According to GFN1-xTB (tight binding), titanium disulfide (P3̄m1) (-1.5% biaxial strain in the (0001) plane) (remark: doubtful: it relaxed to a cell whose proportions differ from the given one's by over 8%; without LO-TO splitting) has a highest zone-center phonon frequency of 317 cm-1.
According to PET-OMat-S+D3(BJ) (machine-learned potential), InGaPAs (P3m1) (remark: without LO-TO splitting) has a highest zone-center phonon frequency of 339 cm-1.
According to LDA, yttrium orthoaluminate (R3̄c) (-3.6% uniaxial strain along [0001]) (remark: without LO-TO splitting) has a highest zone-center phonon frequency of 801 cm-1.
According to PET-OMat-S (machine-learned potential), Co₃Cu (P3̄m1) (remark: without LO-TO splitting) has a highest zone-center phonon frequency of 274 cm-1.
At the GGA-PBEsol level, AuLi (Pm3̄m) (on the lattice of PdLi) (remark: without LO-TO splitting) shows a highest zone-center phonon frequency of 439 cm-1.
According to LDA, CoF2 (P42/mnm) (-0.8% biaxial strain in the (001) plane) (remark: without LO-TO splitting) has a highest zone-center phonon frequency of 479 cm-1.
At the LDA level, Si₃C₂Ge (I4̄m2) (remark: without LO-TO splitting) shows a highest zone-center phonon frequency of 745 cm-1.
At the PET-OMat-S (machine-learned potential) level, Fe₃Co₂Ni (P4/mmm) (remark: without LO-TO splitting) shows a highest zone-center phonon frequency of 247 cm-1.
At the EAM (force field) level, Fe₃CoPt₈ (P2/m) (remark: not the ground state; without LO-TO splitting) shows a highest zone-center phonon frequency of 225 cm-1.
At the PET-OMat-S (machine-learned potential) level, Sr₃SiSe (P3m1) (at 2 GPa) (remark: without LO-TO splitting) shows a highest zone-center phonon frequency of 287 cm-1.
At the GGA-PBE level, a 2D form of molybdenum disulfide (remark: without LO-TO splitting) shows a highest zone-center phonon frequency of 459 cm-1.
At the GGA-PBE level, YScGaN3 (I4mm) (remark: without LO-TO splitting) shows a highest zone-center phonon frequency of 581 cm-1.
According to GGA-PBEsol, rutile-type vanadium(II) fluoride (remark: without LO-TO splitting) has a highest zone-center phonon frequency of 471 cm-1.
At the revTPSS level, zinc-blende SiGe (F4̄3m) (at 2 GPa) (remark: without LO-TO splitting) shows a highest zone-center phonon frequency of 419 cm-1. When Si0.5Ge0.5 (diamond-type random alloy, Fd-3m) is measured, the highest zone-centre phonon is 490 cm⁻¹ (film, 300 K, Raman scattering).
According to MACE-MPA-0 (machine-learned potential), Sr₂HfZrO₆ (Fm3̄m) (remark: without LO-TO splitting) has a highest zone-center phonon frequency of 821 cm-1.
According to GGA-PBE, CaCN2 (R-3m) (+3% shear strain between [0001] and [1-100]) (remark: without LO-TO splitting) has a highest zone-center phonon frequency of 2049 cm-1. As measured, unstrained CaCN2 (R-3m) has a highest zone-centre phonon of 2031 cm⁻¹ (powder, IR absorption).
At the SevenNet-l3i5 (machine-learned potential) level, Hf₃Co₃GeSi₂ (P6̄) (remark: without LO-TO splitting) shows a highest zone-center phonon frequency of 361 cm-1.
According to MACE-MPA-0+D3(BJ) (machine-learned potential), B20 CoSi (P213) (+1.5% shear strain between [001] and [110]) (remark: without LO-TO splitting) has a highest zone-center phonon frequency of 445 cm-1. Measurements on unstrained CoSi (P213) find a highest zone-centre phonon of 420 cm⁻¹ (single crystal, infrared reflectivity).
At the GGA-PBE level, cadmium telluride (-1% uniaxial strain along [111]) (remark: without LO-TO splitting) shows a highest zone-center phonon frequency of 132 cm-1. As measured, unstrained CdTe (F-43m) has a highest zone-centre phonon of 141 cm⁻¹ (Raman scattering).
At the GGA-PBE level, Ga₂ScN₃ (P6₃mc) (remark: without LO-TO splitting) shows a highest zone-center phonon frequency of 692 cm-1.
At the PET-OMat-S+D3(BJ) (machine-learned potential) level, trigonal Te (P3221) (-1.5% uniaxial strain along [1-100]) (remark: without LO-TO splitting) shows a highest zone-center phonon frequency of 136 cm-1. As measured, unstrained Te (P3221) has a highest zone-centre phonon of 142 cm⁻¹ (Raman).
According to PET-OMAD-S (machine-learned potential), TaTiSi2 (Cmmm) (-0.8% biaxial strain in the (010) plane) (remark: without LO-TO splitting) has a highest zone-center phonon frequency of 405 cm-1.
According to PET-OMat-S (machine-learned potential), Zr₄Ir₇Co (C2/m) (remark: without LO-TO splitting) has a highest zone-center phonon frequency of 270 cm-1.
According to GGA-PBE, Sc₈InGaAl₂N₁₂ (P1̄) (-4.5% biaxial strain in the (001) plane, other dimensions held) (remark: without LO-TO splitting) has a highest zone-center phonon frequency of 766 cm-1.
At the MACE-MPA-0 (machine-learned potential) level, SnPbTe₂ (R3̄m) (remark: without LO-TO splitting) shows a highest zone-center phonon frequency of 106 cm-1. Experimentally, Pb0.5Sn0.5Te (alloy, cubic rocksalt, Fm-3m) has a highest zone-centre phonon of 29.04 cm⁻¹ (5 K, inelastic neutron scattering).
According to r²SCAN, Ba2ZrSnO6 (Fm-3m) (+3.6% shear strain between [001] and [110]) (remark: without LO-TO splitting) has a highest zone-center phonon frequency of 776 cm-1.
At the GGA-PBEsol level, HfMoCN (P3m1) (remark: without LO-TO splitting) shows a highest zone-center phonon frequency of 630 cm-1.
At the LDA level, CuAu-ordered GaAlAs₂ (P4̄m2) (+2% biaxial strain in the (001) plane) (remark: without LO-TO splitting) shows a highest zone-center phonon frequency of 364 cm-1.
According to GGA-PBE, KSrCO₃F (P6̄m2) (+1% biaxial strain in the (11-20) plane) (remark: without LO-TO splitting) has a highest zone-center phonon frequency of 1401 cm-1.
According to MACE-MPA-0 (machine-learned potential), nickel disilicide (Fm3̄m) (+1.5% biaxial strain in the (001) plane, other dimensions held) (remark: without LO-TO splitting) has a highest zone-center phonon frequency of 262 cm-1.
At the SevenNet-l3i5 (machine-learned potential) level, Y₂TaNbO₈ (C2) (remark: without LO-TO splitting) shows a highest zone-center phonon frequency of 786 cm-1.
At the PET-MAD-S 1.6 (machine-learned potential) level, MoSiC₂ (P3m1) (remark: without LO-TO splitting) shows a highest zone-center phonon frequency of 807 cm-1.